Simulation summary

ordered BeSe0.5S0.5 (space group No. 122) by r²SCAN -> gap slope with pressure -22.3 meV/GPa, computed gap slope with log volume 1.96 eV, computed least direct gap slope with log volume 1.96 eV, hydrostatic bulk modulus 88.1 GPa
Na2PbP2O7 (space group P-1) by r²SCAN -> gap slope with pressure 28.7 meV/GPa, computed gap slope with log volume -1.16 eV, computed least direct gap slope with log volume -1.21 eV, hydrostatic bulk modulus 40.6 GPa
Mg3Si6P8 (space group No. 212) by r²SCAN -> gap slope with pressure -27.6 meV/GPa, computed gap slope with log volume 1.56 eV, computed least direct gap slope with log volume 1.49 eV, hydrostatic bulk modulus 56.5 GPa
CsAuO (space group No. 139) by r²SCAN+rVV10 -> gap slope with pressure -37.3 meV/GPa, computed gap slope with log volume 1.11 eV, computed least direct gap slope with log volume 0.90 eV, hydrostatic bulk modulus 29.7 GPa
BiMg2MnO6 (space group No. 146) by r²SCAN+U -> gap slope with pressure -2.3 meV/GPa, computed gap slope with log volume 0.35 eV, computed least direct gap slope with log volume -3.68 eV, log moment slope with log volume 0.71, hydrostatic bulk modulus 152 GPa
sarcopside-type Co3(PO4)2 (space group P21/c) by r²SCAN+U -> gap slope with pressure -16.1 meV/GPa, computed gap slope with log volume 1.61 eV, computed least direct gap slope with log volume 1.31 eV, log moment slope with log volume 0.05, hydrostatic bulk modulus 99.8 GPa [measured: bulk modulus 75 GPa (farringtonite-type monoclinic, 300 K, high-pressure powder XRD)]
BaMnFeF7 (space group No. 14) by r²SCAN+U -> gap slope with pressure -31.3 meV/GPa, computed gap slope with log volume 1.77 eV, computed least direct gap slope with log volume 1.71 eV, log moment slope with log volume 0.04, hydrostatic bulk modulus 56.5 GPa
BaS (space group Pm-3m) by r²SCAN+rVV10 -> gap slope with pressure -24.4 meV/GPa, computed gap slope with log volume 1.27 eV, computed least direct gap slope with log volume 2.04 eV, hydrostatic bulk modulus 52.1 GPa [measured: bulk modulus 21.4 GPa (8-coordinate, high-pressure phase)]